Computed values

monoclinic CaLaScHfO6 (Pc), (010) face by r2SCAN meta-GGA -> valence band maximum below the vacuum level 6.31 eV
trigonal La2O2(O2) (P3121), (01-13) face by r2SCAN meta-GGA -> valence band maximum below the vacuum level 4.78 eV
AcSCl (F-43m), (110) surface by r2SCAN meta-GGA -> valence band maximum below the vacuum level 5.31 eV
orthorhombic HfTaFeCoAs2 (Pmn21), (010) face, treated as non-magnetic by r2SCAN meta-GGA -> valence band maximum below the vacuum level 3.95 eV
tetragonal hafnium germanate (HfGeO4) (I41md), (100) face by r2SCAN meta-GGA -> valence band maximum below the vacuum level 7.72 eV
tetragonal SrAl2Te4 (I422), (100) face by r2SCAN meta-GGA -> valence band maximum below the vacuum level 5.83 eV
monoclinic Cs2GeSe3 (C2/m), (11-1) face by r2SCAN meta-GGA -> valence band maximum below the vacuum level 4.39 eV
monoclinic Rb6Cr2Se7 (C2), (20-1) face by r2SCAN+rVV10 -> valence band maximum below the vacuum level 3.28 eV
monoclinic Cu2Ti3Ta2O13 (C2/c), (511) face by r2SCAN+U -> valence band maximum below the vacuum level 6.79 eV
monoclinic PbPoO3 (P21/c), (010) face by r2SCAN meta-GGA -> valence band maximum below the vacuum level 5.21 eV
tetragonal BaMgSbF (P4/nmm), (102) face by r2SCAN meta-GGA -> valence band maximum below the vacuum level 3.62 eV
SiS2 (I-42d), (110) surface by r2SCAN meta-GGA -> valence band maximum below the vacuum level 6.57 eV
tetragonal Bi2MgO4 (P42/mbc), (110) face by r2SCAN meta-GGA -> valence band maximum below the vacuum level 6.34 eV
α-platinum dioxide (P-3m1), (0001) face by r2SCAN meta-GGA -> valence band maximum below the vacuum level 7.21 eV
chalcopyrite magnesium silicon arsenide, (110) face by r2SCAN meta-GGA -> valence band maximum below the vacuum level 5.46 eV
orthorhombic CuInHfSe3 (Cmcm), (010) face by r2SCAN+rVV10 -> valence band maximum below the vacuum level 4.34 eV
tetragonal BaHgSe2 (I4/mcm), (112) face by r2SCAN+rVV10 -> valence band maximum below the vacuum level 5.35 eV
cubic zirconium diselenide (ZrSe2) (Fd-3m), (100) face by r2SCAN meta-GGA -> valence band maximum below the vacuum level 5.84 eV [experimental value: ZrSe2 (P-3m1): ionisation energy = 6.12 eV (single crystal, (001) face, photoemission)]
triclinic Zr3O3N2 (P-1), (1-10) face by r2SCAN meta-GGA -> valence band maximum below the vacuum level 5.56 eV
alpha-silver antimony sulfide (C2/c), (101) face by r2SCAN+rVV10 -> valence band maximum below the vacuum level 5.17 eV
orthorhombic PtGe2O6 (Pbcn), (130) face by r2SCAN meta-GGA -> valence band maximum below the vacuum level 7.07 eV
orthorhombic In3GeO6 (Cmc21), (110) face by r2SCAN meta-GGA -> valence band maximum below the vacuum level 5.63 eV
orthorhombic copper metavanadate (CuV2O6) (Cmmm), (10-1) face by r2SCAN meta-GGA -> valence band maximum below the vacuum level 7.36 eV
cubic K2MgCl4 (Fd-3m), (100) face by r2SCAN+rVV10 -> valence band maximum below the vacuum level 7.18 eV